First-principles data

Formula, Symmetry, System, Method, Remark, Result, experiment
gaseous MoCl3(PMe3)2, -, name: trichlorobis(trimethylphosphine)molybdenum, binary-encounter-Bethe (BEB) theory on Hartree-Fock orbitals with an ωB97M-V threshold, not checked against measurements; Hartree-Fock's electronic state may differ from DFT's, Maxwell-averaged electron ionisation rate coefficient ⟨σv⟩ at Te = 2 eV 1.1e-15 m³/s; Maxwell-averaged electron ionisation rate coefficient ⟨σv⟩ at Te = 3 eV 8.3e-15 m³/s; Maxwell-averaged electron ionisation rate coefficient ⟨σv⟩ at Te = 5 eV 5.2e-14 m³/s; Maxwell-averaged electron ionisation rate coefficient ⟨σv⟩ at Te = 10 eV 2.7e-13 m³/s, -
"H-passivated Si(001)-2×1, except at the reaction site, with a single C atom in the closest non-bonded top-layer site of the same type", -, "reaction Ge2H6(g) → GeH3* + GeH3* (dissociative adsorption) at the two atoms of one dimer (bare Si and bare Si), 2.36 nm² cell", HSE06-D3(BJ)//r2SCAN+rVV10 with a ωB97M-V cluster correction, r2SCAN+rVV10 missed its lab check on barriers; a lower path may exist; other bonds change too; the product isn't quite the equation's, reverse activation barrier Ea(rev) 1.76 eV, -
entrance-channel complex of the gas-phase HfI4 + Si(NH2)4 → Hf(NH2)I3 + SiI(NH2)3 reaction, -, singlet; second reactant: a molecular model of an amino group; surface modeled: silicon nitride, ωB97M-V//ωB97X-D3(BJ), not checked against measurements, "H(298 K) − ΣH(free reactants, 298 K) -168.8 kJ mol⁻¹", -
gas-phase reaction Mo(cyclo[CH2CHCHCHCHCHCH])(CO)2 + SiH3NHSiH3 → MoH(cyclo[CH2CHCHCHCHCHCH])(N(SiH3)2)(CO)2, -, second reactant: a molecular model of an imide bridge; surface modeled: silicon nitride, PW6B95-D3(BJ)//ωB97X-D3(BJ), not checked against measurements, ΔH_rxn at 298 K -50.3 kJ mol⁻¹, -
scandium trialuminide, Pm-3m, "O(i) migration, under 1 bar each of H2O and H2, as if the solution stayed dilute and no compound formed", r2SCAN+rVV10 + harmonic transition-state theory on rescaled r2SCAN geometries and vibrations, "not checked against measurements; beyond the dilute limit, so only a formal value", base-10 logarithm of the permeability in atoms per meter per second at 100 °C 24.6; base-10 logarithm of the permeability in atoms per meter per second at 400 °C 22.8; base-10 logarithm of the permeability in atoms per meter per second at 800 °C 22.1, -
gas-phase dissociation TeH(OMe) → Te(OMe) + H, -, -, CCSD(T)//ωB97X-D3(BJ), not checked against measurements, bond dissociation energy D_0 2.62 eV, -
zirconium trialuminide, I4/mmm, "Ti at the Al position (TiAl), the 4d Al site, D023 structure", r2SCAN, not checked against measurements, "formation energy above that of the most favorable Ti site, at the Al-rich extreme where the formation energy of a native defect falls to zero 3.28 eV; formation energy above that of the most favorable Ti site, at the Zr-rich extreme where the formation energy of a native defect falls to zero 0.30 eV; defect formation energy relative to the lowest-energy Ti site, with chemical potentials halfway between their extremes 1.41 eV", -
a-InGaO (In:Ga = 3:1), -, "O atom (bonded to 3 In and 1 Ga; 2.98 Å from the defect) at an O vacancy (charge 0; the missing O was bonded to 3 In; nearest metals In at 1.8 Å, In at 2.2 Å, In at 2.3 Å, In at 2.8 Å and Ga at 3.8 Å)", r2SCAN, not checked against measurements; a learned potential made the glass; with the core hole its sign may differ, initial-state ΔBE(O 1s) vs. the O mean in the defect-free film 0.11 eV; initial-state O 1s core-level binding energy shift relative to the same atom in the defect-free structure -0.11 eV, -
H interstitial in an amorphous In-Zn mixed oxide (In:Zn = 1:3 by moles of metal), -, "charge -1, as a hydroxyl whose O is bonded to Zn at 1.95 Å, In at 2.21 Å, In at 2.21 Å, with the next O 1.33 Å from H", r2SCAN, a learned potential made the glass; this method's wavenumbers just missed their lab check, "ω(O-H), harmonic stretch 1979 cm⁻¹; R_O-H 1.060 Å; QB(H) 0.62 e", -
gaseous GaCl2(StBu), -, name: (tert-butanethiolato)dichlorogallium, B2GP-PLYP-D3(BJ)//ωB97X-D3(BJ), not checked against measurements, vertical ionization potential 9.48 eV; adiabatic ionization energy 9.02 eV; adiabatic electron affinity 1.42 eV; VDE of the anion 2.61 eV, -
clean α-Al2O3(0001) surface, -, "surface Al atom (bonded to 3 O, and to Cl of the adsorbate; 0.4 Å above the adsorbate-free surface's top heavy atom; one of 3 alike) beside intact adsorbed ZrCl4, coverage 0.73 per nm²", HSE06 ΔSCF on r2SCAN+rVV10 geometries, "its lab check passed, but had no case like this; its calibration, in a metal, may not carry over", "Al 2p3/2 BE (vs. E_vac of the adsorbate-free surface, one-point calibration to experiment) 79.04 eV", -
wurtzite aluminium nitride, -, "H–N defect pair (H(i)–N(i)), charge -1, spin 1/2, about Cs symmetry, nucleus: Al with 5 N at 1.93 to 2.00 Å, 1.93 Å from the atom with the most spin", r2SCAN on HSE06 geometries, this charge is never the stable one, ²⁷Al CQ -3.45 MHz; site spin magnetisation (Voronoi-cell integration) 0.014 electrons, -
first transition state in the aqueous cleavage of the Si-Si bond of SiH(OH)-SiH2 in the ring SiH(OH)(SiH2)3 (a cluster model of amorphous silicon) by water, -, "3 further explicit waters, in pure water, direct path with no adduct; at this point: Si-O forms, Si-Si breaks and H transfer", B3LYP-D4/C-PCM, -, Si–Si distance to the leaving group 3.221 Å; imaginary-mode frequency νi (magnitude) 89 cm⁻¹; silicon–oxygen separation along the forming bond 1.762 Å; bond angle between the attacking and departing groups 178 deg, -
gaseous RhH2Cl⁺, -, "doublet, rearranged, cation of: chlorodihydridorhodium", ωB97X-D3(BJ), a ground state's spin is unsure, zero-point vibrational energy (ZPVE) 0.444 eV, -
a-InZnO (In:Zn = 1:2), -, "O atom (neighbours Zn at 1.95 Å (which has 4 O), Zn at 2.12 Å (5 O), In at 2.16 Å (5 O), In at 2.17 Å (5 O); 3.87 Å from the defect) at interstitial H (charge -1; as H on metal; nearest metals Zn at 1.6 Å, In at 2.0 Å, Zn at 2.3 Å, Zn at 2.8 Å and In at 3.3 Å)", r2SCAN ΔSCF, "not checked against measurements; a learned potential made the glass; usually not the lowest form at this charge; without the cell's charged background, about 0.2 eV higher per unit of positive charge", O 1s core-level binding energy shift relative to the O average in the defect-free film -0.18 eV, -
K adatom on a free-standing 1T-SnS2 monolayer containing a single top-layer S vacancy, -, -, rev-vdW-DF2 on r2SCAN+rVV10 geometries, not checked against measurements, "activation energy for passing through the sheet from above, starting from the landing site 2.06 eV; activation energy for passing through the sheet from below, starting from the landing site 2.37 eV", -
"Si0.5Ge0.5(100)-(2×1), with one Cl on each dimer atom", -, "etch step (*Ge)(*GeCl)(*Si)SiCl + HCl(g) → (*Ge)(*GeCl)SiCl2 + *SiH (HCl breaking the Si-Si back bond), 1.22 nm² cell", r2SCAN+rVV10, one random arrangement of the alloy, "Si-Cl separation at the saddle point (bond formed in the reaction) 2.86 Å; Si-H separation at the saddle point (bond formed in the reaction) 1.68 Å; interatomic Cl-H distance in the activated complex (bond cleaved by the reaction) 1.83 Å; Si-Si distance at the transition state, a bond that the reaction breaks 2.77 Å; lower limit of the imaginary vibrational frequency at the transition state 484 cm⁻¹", -
"a 3-atom Ni cluster on TiN(111), with a full layer of NH in the places of the next N", -, lowest flat-lying form, r2SCAN+rVV10, an idealized termination, "closest Ni···Ni contact within the cluster 2.47 Å; distance to the nearest surface N atom 1.89 Å; net Bader charge of the cluster 1.22 e; net Hirshfeld spin moment of the cluster 1.5 Bohr magnetons; binding energy of the cluster to the surface, relative to the free cluster in the same frozen geometry (positive if bound) 6.16 eV", -
first transition state in the aqueous cleavage of the Sb-O bond of Sb(OH)2-OSb(OH)2 (a cluster model of the native oxide of a III-V compound of Sb) by H2O2 (keeping its O-O bond), -, "3 further explicit waters, etchant at 1 mol/L, associative path; at this point: Sb-O forms and 2 H transfers", ωB97M-V/SMD//B3LYP-D4, -, WBI(Sb–O_leaving) 0.57; q_IAO(central Sb) 1.59 e; partial charge on the leaving oxygen from intrinsic atomic orbital analysis -0.90 e; Wiberg index of the developing Sb···O bond 0.29, -
wolfram, Im-3m, Y replacing W at the peak of the γ-surface path for a 1/2[11-1] displacement on (112), r2SCAN, not checked against measurements, segregation energy at the site closest to the fault plane (negative = bound) -1.072 eV, -
gas-phase ion-pair formation e⁻ + Hf(NH2)2(NMe2) → Hf(NH2)2⁺ + NMe2⁻ + e⁻, -, -, CCSD(T)//ωB97X-D3(BJ), not checked against measurements, thermochemical onset at 0 K 9.70 eV, -
3R-molybdenum(IV) sulfide, R3m, Ge at the Mo position (GeMo), r2SCAN+rVV10 with HSE06 band edges, -, (0/-1) CTL above the VBM 0.33 eV; (0/-1) CTL below the CBM 1.09 eV; (-1/-2) CTL above the VBM 0.79 eV; (-1/-2) CTL below the CBM 0.64 eV, -
CF on Ru(0001)-(1×1)-H with H in fcc hollow sites, -, "coverage 0.99 per nm², reacted: CHF (with H from the surface, on Ru)", r2SCAN+rVV10, not checked against measurements; other products may be lower, E_ads for reactive adsorption from the gas phase (negative if exothermic) -4.22 eV, -
amorphous InGaZnO4 generated with a cooling rate of 270 K/ps, -, "Zn atom (bonded to 4 O; 2.48 Å from the defect) at an O vacancy holding two H (charge +2; as one H on metal and a hydroxyl; the missing O was bonded to 2 In and 2 Ga; nearest metals Ga at 1.8 Å, In at 2.0 Å, Ga at 2.4 Å, In at 2.6 Å and In at 3.7 Å)", LAK on r2SCAN geometries, "such values missed their lab check; a learned potential made the glass; the sign means little, as η is near 1", zinc-67 quadrupolar coupling C_Q -40.2 MHz, -
SiFBr⁻(g) → SiBr(g) + F⁻(g), -, -, ωB97M-V//ωB97X-D3(BJ), not checked against measurements, dissociation energy D_0 3.83 eV, -
B20 AlPt, P213, -, rev-vdW-DF2, -, formation energy -1.0 eV per atom, formation enthalpy -199.9 kJ/mol (quoted from the de Boer and Pretorius compilations)
a-InZnO (In:Zn = 2:1), -, "Zn atom (neighbours O at 1.91, 1.92 and 2.02 Å; H at 1.74 Å; nearest metal In at 3.12 Å; 1.74 Å from the defect) at an O vacancy holding one H (charge -1; as H on metal; the missing O was bonded to 3 In and 1 Zn; nearest metals Zn at 1.8 Å, In at 1.8 Å, In at 2.2 Å, Zn at 2.9 Å and In at 3.2 Å)", r2SCAN, "not checked against measurements; a learned potential made the glass; it may ionize in a larger cell; metals trap two of the electrons, and in HSE06 such forms are almost never as stable as charge +1; without the cell's charged background, about 0.2 eV higher per unit of positive charge; with the core hole its sign may differ", initial-state ΔBE(Zn 1s) vs. the Zn mean in the defect-free film 0.54 eV; initial-state Zn 1s core-level binding energy shift relative to the same atom in the defect-free structure 0.46 eV, -
Ti at the Σ11 [1-10] symmetric tilt grain boundary with (113) boundary plane in fcc Al, -, "substituting for Al, 1.08 solute atoms per nm²", LAK + Landauer transport, the same calculation in r2SCAN missed its lab check on pure metals' clean boundaries; may not be converged, solute contribution to the specific grain boundary resistance 0.096 fΩ m²; RA product 0.457 fΩ m²; R̄ 39.2 %; Landauer conductance per unit cross-sectional area 0.8569 ×10¹⁵ S/m², -
the gas-phase reaction SiHMe3 + NH3 → SiMe3(NH2) + H2, -, -, r2SCAN-D4//PBE0-D3(BJ), not checked against measurements; the barrier from the reactants' complex may be much higher, single-step enthalpy barrier at 298 K from separated reactants 160.7 kJ mol⁻¹, -
Ir self-diffusion along the Σ3 (111)[1-10] symmetric tilt grain boundary in fcc Ir, -, -, r2SCAN, this method missed its lab check, VFE of Ir 1.36 eV; SIA formation energy of Ir 9.10 eV, -
V_O + 2 F near the a-HfO2/a-In2O3 interface, -, 0.6 Å into the amorphous In2O3 from interface 1, r2SCAN, one site in one model; a lower structure may be missing; not checked against measurements, "passivation energy with respect to molecular F2 for EF at midgap of amorphous In2O3 (exothermic < 0) -6.06 eV; E_pass for passivation with 2 HF molecules and H2 evolution, negative if exothermic, EF = midgap of amorphous In2O3 -0.42 eV", -
amorphous oxide with a metal composition of In:Ga:Zn = 1:1:2, -, "Zn atom (bonded to 4 O; 1.97 Å from the defect) at an O vacancy (charge +2; the missing O was bonded to 2 In and 2 Zn; nearest metals Zn at 2.0 Å, In at 2.4 Å, In at 2.4 Å, Zn at 3.0 Å and Ga at 3.4 Å)", LAK on r2SCAN geometries, such values missed their lab check; a learned potential made the glass; includes a lasting rearrangement of the glass, zinc-67 quadrupolar coupling C_Q 17.2 MHz, -